DFT results

Rb2PdF6 [#225] by SevenNet-l3i5+D3(BJ) (machine-learned potential) → volume 17.6 Å³/atom [measured: volume = 17.48 Å³/atom (diffraction)]
Lu2Zn2AsSbO2 [#99] by PBEsol → volume 17.2 Å³/atom
BaSrTe2 [R-3m], +1.5% uniaxial strain along [11-20] by PBEsol → energy relative to the unstrained cell 1.058 meV/atom, uniaxial stress, positive in tension 0.583 GPa
YPb2 [#63] by r2SCAN → lattice constant a 4.522 Å, lattice constant b 16.82 Å, lattice constant c 4.496 Å, density 9.776 g/cm³, mean distance to the nearest neighbour 3.193 Å, shortest distance from Y to its first shell of neighbours 3.231 Å [measured: a = 4.55, b = 16.46, c = 4.45 Å (diffraction, on the paper's own axes)]